DFT results

The (10-10) surface of KMgSb (#186) (8.3 Å thin film) was studied in DFT (PBEsol), where its E_vac − E_CBM equals 1.9 eV.
Within revPBE, the (100) surface of GaAlS3 (C2/m) (22.7 Å film) is found to have an E_vac − E_CBM of 5.1 eV.
Within PBEsol+D3(BJ), the (1 1 0) surface of zincblende GaN (#216) (7.9 Å thin film) is found to have an E_vac − E_CBM of 3.9 eV. In experiments on GaN (wurtzite, P63mc), the electron affinity is 4.1 eV (298 K).
The (1 1 0) surface of cubic BN (12.8 Å thin film) was studied in PBE0@PBE, where its E_vac − E_CBM equals 3.3 eV. Measurements on BN (cubic, F-43m) find an electron affinity of -0.3 eV.
The (0 0 1) surface of thenardite (Na2SO4) (#70) (15.4 Å thin film) was studied in DFT (PBEsol), where its E_vac − E_CBM equals 2.1 eV.
Within HSE06@PBE, the (110) surface of rock-salt NaBr (Fm-3m) (16.7 Å film) is found to have an E_vac − E_CBM of 2.0 eV. When NaBr (Fm-3m) is measured, the electron affinity is 0.4 eV (experimental parameter quoted from the review by Poole et al.).
Within DFT (LDA), a (001) film of Cu2S (about 8 Å thick) is found to have an E_vac − E_CBM of 4.0 eV.
Within DFT (PBE), a (110) film of GaSb (about 11 Å thick, with As for the outermost Sb) is found to have an E_vac − E_CBM of 4.3 eV.
The (110) surface of zircon-type ScPO4 (I41/amd) (4.7 Å film) was studied in PW91, where its E_vac − E_CBM equals 3.9 eV.
The (0 1 0) surface of GeSi7 (#35) (film thickness: 19.0 Å, termination: H) was studied in DFT (LDA), where its E_vac − E_CBM equals 4.2 eV.
The (11-20) surface of Al2NP (#160) (3.4 Å thin film) was studied in DFT (PBE), where its E_vac − E_CBM equals 3.2 eV.
A sheet of CdH2O2 (P-3m1) (2 layers) was studied in DFT (r2SCAN), where its E_vac − E_CBM equals 1.9 eV.